Computed values

- ordered Sb1.5P1.5AsAl in No. 160: r²SCAN density ρ 3.874 g/cm^3, nearest-neighbor distance averaged over all atoms 2.511 Å, unit cell dimension a 3.890 Å, c-axis length 64.94 Å, average Sb-site bond length (4 nearest neighbors) 2.887 Å
- Ag2ZnSiSSe3 in No. 1: HSE06 density ρ 5.111 g/cm^3, nearest-neighbor distance averaged over all atoms 2.330 Å
- MoCr2C in Cmcm, +0.75% uniaxial strain along [100]: r²SCAN unit cell dimension a 2.952 Å, b 8.511 Å, c-axis length 6.689 Å, density ρ 8.378 g/cm^3, nearest-neighbor distance averaged over all atoms 2.135 Å, distance from molybdenum to the closest atom in its first coordination shell 2.292 Å
- CsHgGaF6 in P312, +3% shear strain between [11-20] and [1-100]: PBEsol calculated energy gap 3.25 eV
- CdSnO3 in R-3, at 10 GPa: r²SCAN (remark: doubtful) hole effective mass (harmonic mean over directions) 2.528 m_e
- ordered Hf0.25Ti0.75Si0.5Ge0.5 in No. 6, ε_[001] = +0.5%, uniaxial: PBEsol N(E) within ~0.2 eV of E_F 0.302 states/eV per atom, strain energy E_s 0.196 meV per atom, axial stress under uniaxial loading (tensile positive) 0.775 GPa
- Li5MnPt6 in Immm: r²SCAN (remark: not the ground state) net magnetization 0.38 μB per atom
- intermetallic Ti3MoAl2 in No. 65: r²SCAN unit cell dimension a 4.528 Å, b 13.58 Å, c-axis length 6.239 Å, density ρ 5.082 g/cm^3, nearest-neighbor distance averaged over all atoms 2.711 Å, distance from molybdenum to the closest atom in its first coordination shell 2.688 Å
- ordered K2PtTe1.5Se0.5 in No. 8, -0.8% (100) biaxial strain: AM05 hole effective mass (harmonic mean over directions) 1.466 m_e
- potassium tetrafluoroaurate(III) (KAuF4) in No. 123: r²SCAN volume per atom 19.1 A^3/atom; vs experiment: KAuF4 (I4/mcm): volume 17.01 Å³/atom (diffraction)
- C8H4N2Se2 in P21/c, at 0.5 GPa: rVV10 (remark: without LO-TO splitting) ω_max(Γ) 3129 cm^-1
- Hf2B3C in No. 44, ε_[010] = -1%, uniaxial: r²SCAN volume per atom 9.5 A^3/atom
- B5PAs2Sb2 in No. 44: PBEsol (remark: doubtful: the gap is so narrow that the bands may be inverted) electron effective mass 0.33 m_e
- intermetallic MnNi5 in No. 189, ε_biax = -2.25% in the (0001) plane, all other strains zero: mBEEF N(E) within ~0.2 eV of E_F 0.747 states/eV per atom, spin polarization ratio near the Fermi energy -60.72 %, max. atomic spin moment m_s 3.496 Bohr magnetons
- Ca2CoCuN2 in Pmmm: r²SCAN E_form -0.71 eV per atom
- CS2 in P42/mnm, at 0.5 GPa: HSE06+D3 volume per atom 27.6 A^3/atom